First-principles data

[MS-B86bl] InHf2N (P6_3/mmc), +2% biaxial strain in the (11-20) plane: mean atomic volume = 17.1 Å³ per atom
[LDA] Pd3AuW2 (Pmm2), +1.6% uniaxial strain along [001]: N(E) within ~0.2 eV of EF = 0.540 states/eV per atom
[r2SCAN] ordered Hf0.25Zr0.75MoN (I4mm): computed bandgap energy = 0.00 eV
[MACE-MPA-0 (machine-learned potential)] Ti2CaO4 (Cmcm): mean atomic volume = 11.0 Å³ per atom [observed: volume = 10.87 Å³/atom (diffraction)]
[PBEsol] V2B3 (Cmcm), +1% uniaxial strain along [100]: mean atomic volume = 8.2 Å³ per atom [observed: unstrained V2B3 (Cmcm): volume = 8.41 Å³/atom (diffraction)]
[r2SCAN] Co3RuSc2 (R-3m) (remark: without LO-TO splitting): ω_max(Γ) = 323 cm^-1
[PBEsol] In5GaAs3P3 (P3m1): elastic constant C44 = 26.86 GPa, isotropic Poisson ratio (VRH) = 0.291, Vickers hardness (empirical model) = 4.526 GPa, polycrystalline longitudinal elastic wave velocity vl = 4.448 km s⁻¹, aggregate shear-wave velocity VS = 2.415 km s⁻¹, Debye temperature derived from elastic moduli = 271.2 K
[HISS] GaAgSc (P-6m2): bulk modulus B = 92 GPa